DFT results

Formula; Symmetry; Case; Method; Remark; Result; experiment
Au8Mg; #139; in the MgPt8 lattice; DFT-r2SCAN; -; "⟨d_NN⟩ 2.742 Å; ⟨d⟩ from the Au site to its 12 NNs 2.787 Å"; -
ZnSc2GeN4; I-42m; -; PET-OMat-S (machine-learned potential); without LO-TO splitting; highest optical phonon frequency at Γ 677 cm^-1; -
GaPbAg2La4; #166; -; DFT-PBEsol; -; V/N 27 Å³ per atom; -
RuSrTeO6; #163; -; PBEsol+SOC; -; magnetic moment 0.2 μB/atom; -
NbTa2SiC4; #156; -; DFT-r2SCAN; -; enthalpy of formation -0.1 eV per atom; -
bromine (Br); #14; -; GW (G0W0 from HSE06); -; calculated direct band gap 3.199 eV; -
ilmenite-type LN; -; -; DFT-r2SCAN; -; calculated direct band gap 4.396 eV; LiNbO3 (R3c): smallest direct gap = 4.12 eV (optical absorption)
Pt2MnSc; #123; -; DFT-PBEsol; -; B_0 181 GPa; -
ordered Sb4Se0.5S2.5; #12; -; r²SCAN+D3(BJ); -; "density 5.414 g/cm^3; ⟨d_NN⟩ 2.770 Å; length of lattice vector a 26.54 Å; b-axis length 4.035 Å; lattice constant c 6.974 Å; lattice angle β of the conventional cell 94.86 deg"; -
TaW3Se8; P-6m2; -; DFT-HSE06; -; calculated electronic band gap 0.0 eV; -
α-O; C2/m; -1% uniaxial strain along [010]; rVV10; doubtful: two programs disagree under rVV10; V/N 17 Å³ per atom; -
alpha-PbO2-type germanium oxide; #60; under biaxial strain of -1% in the (010) plane; r²SCANh; -; calculated direct band gap 3.980 eV; unstrained GeO2 (rutile, P42/mnm): band gap = 4.68 eV (10 K, optical absorption)
RuY2LiO6; #14; -; optB88-vdW; -; magnetic moment 0.3 μB/atom; -
Sn3GeSi10; #160; -; PET-MAD-S 1.6 (machine-learned potential); -; "Hill shear modulus 38.74 GPa; VRH-averaged elastic modulus E 98.46 GPa; C11 129.5 GPa; C12 44.10 GPa; C13 37.82 GPa; C33 146.3 GPa"; -
ScB2N3; #38; -; DFT-HSE06; -; calculated direct band gap 1.981 eV; -
ZrMgLiNaSe4; #10; uniaxial [100] strain of -0.5%; AK13; -; directionally averaged hole effective mass (harmonic mean) 0.644 mₑ; -